r2SCAN meta-GGA run on ordered Al0.75In0.25 [Pm-3m, no. 221] (remark: doubtful: it includes the strain energy of another functional's geometry) finished: ΔEf = 0.2 eV per atom
DFT-LDA run on hexagonal chromium disilicide (remark: doubtful: it includes the strain energy of another functional's geometry) finished: ΔEf = -0.5 eV per atom; vs lab value: formation enthalpy = -100.4 kJ/mol (C40, 298 K)
GGA-PBEsol run on tantalum niobium carbide TaNbC [P-3m1, no. 164], (2+2) SL finished: ΔEf = -0.6 eV per atom
LAK run on hafnium titanium carbide HfTiC [R3m, no. 160] (remark: doubtful: it includes the strain energy of another functional's geometry) finished: ΔEf = -0.7 eV per atom
revPBE run on Ge3C [P-4m2, no. 115] finished: ΔEf = 0.6 eV per atom
PET-OMat-S (machine-learned potential) run on tantalum molybdenum nitride TaMoN2 [Pmm2, no. 25] finished: ΔEf = -0.8 eV per atom
rSCAN run on InGa3P4 [P-4m2] (remark: doubtful: it includes the strain energy of another functional's geometry) finished: ΔEf = -0.5 eV per atom
GGA-PBEsol run on Ta3TiC4 [P4/mmm] finished: ΔEf = -0.8 eV per atom
GGA-PBEsol run on Ta-Al compound TaAl5 [P6_322, no. 182] finished: ΔEf = -0.2 eV per atom
GGA-PBEsol run on ordered MoZr0.5Ti0.5N2 [P4mm, no. 99] finished: ΔEf = -1.1 eV per atom
PET-OMAD-S (machine-learned potential) run on copper germanide Cu2Ge [P4/nmm, no. 129] finished: ΔEf = 0.0 eV per atom
r2SCAN meta-GGA run on Ni-Ag-Sn compound Ni2AgSn [Fm-3m, no. 225] finished: ΔEf = 0.0 eV per atom
SevenNet-0 (machine-learned potential) run on magnesium germanium nitride [R-3m, no. 166] finished: ΔEf = -0.4 eV per atom
r2SCAN meta-GGA run on CoNi3Al4 [Im-3m] (remark: doubtful: it includes the strain energy of another functional's geometry) finished: ΔEf = -0.7 eV per atom
GGA-PBEsol run on CdBi2O6 [P-31m] finished: ΔEf = -0.9 eV per atom
PET-MAD-S 1.6 (machine-learned potential) run on Li-Al-Zn compound Li2AlZn [F-43m, no. 216], (1+1) SL finished: ΔEf = -0.2 eV per atom
revPBE run on Ag-Cu-Al compound AgCuAl [F-43m, no. 216] finished: ΔEf = 0.1 eV per atom
DFT-LDA run on shandite Sn2Ni3S2 (remark: doubtful: it includes the strain energy of another functional's geometry) finished: ΔEf = -0.5 eV per atom
DFT-LDA run on Cd3STe2 [I-4m2, no. 119] (remark: doubtful: it includes the strain energy of another functional's geometry) finished: ΔEf = -0.4 eV per atom
GGA-PBE run on vanadium molybdenum silicide VMoSi [F-43m, no. 216] (remark: doubtful: it includes the strain energy of another functional's geometry) finished: ΔEf = 0.4 eV per atom
GGA-PBEsol run on W-Mo-Ir-Ag compound WMoIrAg [Pmm2, no. 25] finished: ΔEf = 0.2 eV per atom
PET-OMat-S (machine-learned potential) run on K2NiF4-type cesium tetrachlorocadmate finished: ΔEf = -1.8 eV per atom; vs lab value: formation enthalpy = -1326 kJ/mol (powder, 298.1 K, solution calorimetry)
rSCAN run on InB3P4 [P-43m, no. 215] finished: ΔEf = 0.0 eV per atom
GGA-PBEsol run on CuAu-type IrNb finished: ΔEf = -0.5 eV per atom
r2SCAN meta-GGA run on defect chalcopyrite zinc aluminum telluride finished: ΔEf = -0.6 eV per atom
PET-OMAD-S (machine-learned potential) run on A15 GaMo3 [Pm-3n, no. 223] finished: ΔEf = -0.2 eV per atom; vs lab value: formation enthalpy = -66.4 kJ/mol, or -0.172 eV/atom (powder, high-temperature direct synthesis calorimetry)
GGA-PBEsol run on hexagonal rhenium diboride finished: ΔEf = -0.5 eV per atom
GGA-PBEsol run on cadmium metaphosphate [P-31m, no. 162] finished: ΔEf = -2.0 eV per atom
DFT-LDA run on TaHfC2 [R-3m] finished: ΔEf = -0.9 eV per atom
RPBE run on BaSi [Cmcm] finished: ΔEf = -0.5 eV per atom; vs lab value: formation enthalpy = -100.2 kJ/mol (powder, Knudsen effusion vapour pressures)
r2SCAN meta-GGA run on hexagonal nickel nitride finished: ΔEf = 0.0 eV per atom
GGA-PBEsol run on Ta-V compound TaV3 [Fm-3m, no. 225] finished: ΔEf = 0.0 eV per atom